Q: What does HSE06+D3 give for the copper scandium tin sulfide CuScSnS$_{3}$ in No. 36?
A: The calculated direct band gap is 2.12 eV, the calculated E$_{gap}$ with SO coupling is 1.63 eV, the density ρ is 4.75 g/cc and the energy above the convex hull of competing phases is 32 meV atom⁻¹.

Task: estimate the HSEsol result for GaAl$_{31}$Si$_{16}$Te$_{16}$ in No. 3.
Answer: volume per atom 26 A^3/atom

Task: estimate the the study of a defect (r2SCAN+rVV10, against HSE06's band edges, with one trapped carrier's self-interaction removed) result for the point defect Cu$_\text{Zn}$ in ordered Mg$_{0.8}$Zn$_{0.2}$Se in No. 160.
Answer: defect formation energy E$_{f}$ (E$_{F}$ at midgap, most favorable chemical potentials) 0.22 eV

Q: What does r2SCAN give for Ba3AlO5 in I4/mcm?
A: The volume per atom is 17 A^3/atom.

Q: What does r2SCAN+rVV10 give for paraelectric LiNbO3 in R-3c?
A: The calculated bandgap is 3.0 eV.
When LiNbO3 (R3c) is measured, the band gap is 3.76 eV (powder, diffuse reflectance).

Task: estimate the r2SCAN result for LuGa$_{7}$(BF$_{4}$)$_{8}$ in No. 121.
Answer: net spin moment 0.0 μB per atom

Task: estimate the r2SCAN result for the Cu-In compound Cu$_{3}$In in No. 59.
Answer: volume per atom 14 A^3/atom

Task: estimate the r2SCAN+rVV10 result for the (103) surface of Sc2HfN in Immm.
Answer: work function 3.2 eV

Q: What does a search for surface states (r2SCAN) give for BaAu2O4 in I41/a (face: (1 0 1), atoms: as cut)?
A: The calculated energy range of the band gap covered by surface states is 1.84 eV.

Task: estimate the r2SCAN result for Y3Ni2In3 in P-62m.
Answer: shear modulus 33 GPa and elastic modulus 86 GPa

Q: What does r2SCAN give for the (101) facet of lead titanium oxide Pb$_{3}$TiO$_{5}$ in No. 4?
A: The surface energy per unit area is 0.3 J/m².

Task: estimate the r2SCAN result for the U-Co-Ga compound UCoGa$_{5}$ in No. 123.
Answer: net spin moment 0.0 μB per atom